Simulation summary

WCrN2 (P3m1) (in the WMoN2 lattice) was studied in WC, where its density of electronic states g(E) within roughly 0.2 eV on either side of the Fermi level equals 0.307 states/eV per atom, its spin polarization near EF equals 26.28 % and its largest local magnetic moment (spin contribution) equals 1.947 μ_B.
ordered W0.75Mo0.25O3 (P4/mmm) was studied in HSE06@PBE, where its theoretical bandgap energy equals 1.80 eV.
Within HSE03, ordered W0.5Mo0.5SSe (Cm) (+3.6% [001] uniaxial strain) is found to have a theoretical bandgap energy of 1.08 eV. In the lab, W0.5Mo0.5SSe (alloy, P63/mmc) shows an optical gap of 1.74 eV (nanostructure, UV-Vis absorbance).
ordered Hf0.4Ti0.6N (C2/m) (under biaxial strain of +2% in the (001) plane) was studied in r2SCAN meta-GGA, where its unit-cell parameter a equals 9.956 Å, its unit-cell parameter b equals 4.461 Å, its lattice parameter c equals 6.923 Å, its crystallographic density Dx equals 8.844 g/cc, its average nearest-neighbour interatomic distance equals 2.147 Å and its shortest N nearest-neighbour distance equals 2.124 Å.
ScInYGaN4 (P2/m) was studied in PET-OMat-S (machine-learned potential), where its G_VRH equals 100.1 GPa and its Hill-averaged Young's modulus equals 248.2 GPa.
Within DFT (PBEsol), ordered Na0.5Li0.5AlO2 (C2/m) (shear strain of +1.2% between the [001] and [010] directions) is found to have an E_strain of 0.536 meV per atom and a shear stress σs of 1.624 GPa.
Within DFT (PBEsol), LaTaO4 (P-4m2) is found to have a direction-averaged hole mass mh (harmonic mean) of 6.293 mₑ.
Within r2SCAN meta-GGA, IrNiCu (Fmm2) is found to have a density of electronic states g(E) within roughly 0.2 eV on either side of the Fermi level of 0.994 states/eV per atom, an average Fermi velocity of 3.443 10⁵ m/s, a spin polarization near EF of -51.98 % and a largest local magnetic moment (spin contribution) of 0.829 μ_B.
Ga2AlAs3 (P3m1) (in the In2AlAs3 lattice) was studied in DFT (PBE) (remark: doubtful), where its G_VRH equals 30.40 GPa, its Hill-averaged Young's modulus equals 67.82 GPa, its elastic constant C11 equals 73.20 GPa, its elastic constant C12 equals 11.24 GPa, its elastic constant C13 equals 4.37 GPa and its elastic constant C33 equals 78.31 GPa.
SiSbAsO7 (P6_3) (5 GPa) was studied in HSE06@PBE, where its theoretical bandgap energy equals 4.04 eV.
Tl2SiBrI5 (I4mm) was studied in DFT (PBEsol), where its crystallographic density Dx equals 6.196 g/cc, its average nearest-neighbour interatomic distance equals 2.791 Å, its unit-cell parameter a equals 7.681 Å, its lattice parameter c equals 10.46 Å and its average nearest-neighbor distance at the 12-coordinate Tl site equals 3.803 Å.
RhIr2NbO8 (Imm2) was studied in MACE-MPA-0 (machine-learned potential) (remark: without LO-TO splitting), where its maximum zone-center phonon frequency (no LO-TO splitting) equals 709 cm^-1.
Ni6As2P (P-6) (under biaxial strain of +1.5% in the (0001) plane) was studied in SevenNet-l3i5 (machine-learned potential), where its volume per atom equals 12.1 Å³ per atom.
Within optB88-vdW, HfTaN (Pm) (Pm order with 50% unlike pairs) is found to have a density of electronic states g(E) within roughly 0.4 eV on either side of the Fermi level of 0.369 states/eV per atom.
FePtB (Ima2) was studied in DFT-LDA (remark: doubtful: it includes the strain energy of another functional's geometry), where its formation energy per atom equals -0.12 eV/atom.
Within PET-MAD-S 1.6 (machine-learned potential), beta-Sn3N4 is found to have a G_VRH of 33.55 GPa, a Hill-averaged Young's modulus of 91.79 GPa, an elastic constant C11 of 149.9 GPa, an elastic constant C12 of 106.5 GPa, an elastic constant C13 of 71.02 GPa and an elastic constant C33 of 257.4 GPa. In the lab, Sn3N4 (γ, spinel, Fd-3m) shows a shear modulus of 64 GPa (nanoindentation).
Al2NP (P3m1) (under biaxial strain of -2% in the (0001) plane) was studied in DFT-LDA, where its volume per atom equals 14.2 Å³ per atom.
Within PBE+D3(BJ), AuAlCl4 (C2/m) (1 GPa) is found to have a volume per atom of 21.8 Å³ per atom.
Within DFT (PBE), MgMnF4 (Cmmm) is found to have a volume per atom of 12.6 Å³ per atom.
NaAgCl2 (P3m1) was studied in r2SCAN meta-GGA (remark: doubtful), where its direction-averaged hole mass mh (harmonic mean) equals 1.577 mₑ.
Within revPBE+D3(BJ), Rb2PbSnIBr5 (Pmmm) is found to have a formation energy per atom of -1.41 eV/atom.
Within DFT (PBEsol), M'-DyTaO4 (-3% [010] uniaxial strain) (remark: not the ground state) is found to have a net magnetization of 0.83 Bohr magnetons per atom.
Within GFN1-xTB (tight binding), ordered Ge0.625Si0.375 (Pmm2) (+1.5% [100] uniaxial strain) is found to have an E_strain of 1.628 meV per atom and a σ (uniaxial, tension positive) of 1.464 GPa.
Sn (Pm-3m) was studied in DFT (PBEsol), where its volume per atom equals 27.9 Å³ per atom. When Sn (I41/amd) is measured, the volume is 27.05 Å³/atom (diffraction).